Crystal & Symmetry & experiment & Theory & Result \\
\hline
monoclinic Sn5SiP6 & Cm & - & r2SCAN+rVV10 & density ρ 4.371 g/cm3; mean nearest-neighbour (NN) spacing 2.441 Å; unit cell dimension a 6.663 Å; cell length b 11.54 Å; lattice constant c 8.282 Å; β angle of the conventional unit cell 105.6 ° \\
cubic GaCoNi2 & F-43m & - & DFT-r2SCAN & density ρ 9.005 g/cm3; mean nearest-neighbour (NN) spacing 2.452 Å; unit cell dimension a 5.662 Å; mean bond length between the Ni site and its 8 nearest neighbours 2.452 Å \\
AgBSiO4 & I-4 & - & DFT-r2SCAN & density ρ 4.461 g/cm3; mean nearest-neighbour (NN) spacing 1.624 Å; unit cell dimension a 4.757 Å; lattice constant c 6.935 Å; mean bond length between the Si site and its 4 nearest neighbours 1.627 Å \\
monoclinic Al3CaGe & Cm & - & DFT-PBEsol & density ρ 3.191 g/cm3; mean nearest-neighbour (NN) spacing 2.683 Å; unit cell dimension a 6.027 Å; cell length b 5.964 Å; lattice constant c 6.236 Å; β angle of the conventional unit cell 116.0 ° \\
MoCu2Au2 & P-3m1 & - & DFT-r2SCAN & density ρ 13.56 g/cm3; mean nearest-neighbour (NN) spacing 2.703 Å; unit cell dimension a 2.761 Å; lattice constant c 11.44 Å; mean bond length between the Cu site and its 12 nearest neighbours 2.734 Å \\
rhombohedral MgK2C2O6 & R-3m & density = 2.671 g/cm³ (single crystal), a = 5.154, c = 17.288 Å (single crystal, synchrotron single-crystal XRD) & DFT-r2SCAN & density ρ 2.811 g/cm3; mean nearest-neighbour (NN) spacing 1.627 Å; unit cell dimension a 5.157 Å; lattice constant c 17.12 Å; mean bond length between the K site and its 6 nearest neighbours 2.731 Å \\
cubic PtPd3Ti4Ge4 & P-43m & - & DFT-r2SCAN & density ρ 7.954 g/cm3; mean nearest-neighbour (NN) spacing 2.563 Å; unit cell dimension a 5.925 Å; mean nearest-neighbour (NN) distance of platinum for a coordination number of 8 2.573 Å; mean nearest-neighbour (NN) distance of palladium for a coordination number of 8 2.563 Å \\
tetragonal ZnPdPtZr & I-4m2 & - & DFT-r2SCAN & density ρ 11.80 g/cm3; mean nearest-neighbour (NN) spacing 2.808 Å; unit cell dimension a 4.100 Å; lattice constant c 7.673 Å; mean bond length between the Zr site and its 12 nearest neighbours 2.838 Å \\
tetragonal Pd4NiCoFe2P4 & I-42m & - & DFT-r2SCAN & density ρ 8.601 g/cm3; mean nearest-neighbour (NN) spacing 2.225 Å; unit cell dimension a 5.089 Å; lattice constant c 11.61 Å; mean nearest-neighbour (NN) distance of cobalt for a coordination number of 4 2.166 Å; mean nearest-neighbour (NN) distance of nickel for a coordination number of 4 2.232 Å \\
rhombohedral Al3Ga2As5 & R3m & - & DFT-r2SCAN & density ρ 4.327 g/cm3; mean nearest-neighbour (NN) spacing 2.455 Å; unit cell dimension a 4.013 Å; lattice constant c 49.12 Å; mean bond length between the As site and its 4 nearest neighbours 2.457 Å \\
CaAs2N4 & Cc & - & DFT-r2SCAN & density ρ 4.246 g/cm3; mean nearest-neighbour (NN) spacing 1.869 Å; unit cell dimension a 7.778 Å; cell length b 11.75 Å; lattice constant c 5.706 Å; β angle of the conventional unit cell 132.4 ° \\
NiCu & Pm-3m & - & DFT-r2SCAN & density ρ 9.300 g/cm3; mean nearest-neighbour (NN) spacing 2.420 Å; unit cell dimension a 2.795 Å; mean bond length between the Cu site and its 8 nearest neighbours 2.420 Å \\
rhombohedral AlAuF6 & R-3 & - & DFT-r2SCAN & density ρ 5.809 g/cm3; mean nearest-neighbour (NN) spacing 1.849 Å; unit cell dimension a 4.947 Å; lattice constant c 13.68 Å; mean bond length between the Au site and its 6 nearest neighbours 2.121 Å \\
trigonal Zn2MgTe3 & P-3m1 & - & DFT-r2SCAN & density ρ 6.073 g/cm3; mean nearest-neighbour (NN) spacing 2.890 Å; unit cell dimension a 4.096 Å; lattice constant c 10.12 Å; mean bond length between the Te site and its 6 nearest neighbours 2.905 Å \\
monoclinic RbH2PO3S & Cm & - & DFT-HSE06 & density ρ 2.615 g/cm3; mean nearest-neighbour (NN) spacing 1.517 Å; unit cell dimension a 6.688 Å; cell length b 6.397 Å; lattice constant c 6.170 Å; β angle of the conventional unit cell 107.2 ° \\
monoclinic ZnMgGeSe2S2 & C2 & - & DFT-PBEsol & density ρ 4.008 g/cm3; mean nearest-neighbour (NN) spacing 2.327 Å; unit cell dimension a 7.737 Å; cell length b 10.49 Å; lattice constant c 5.426 Å; β angle of the conventional unit cell 133.7 ° \\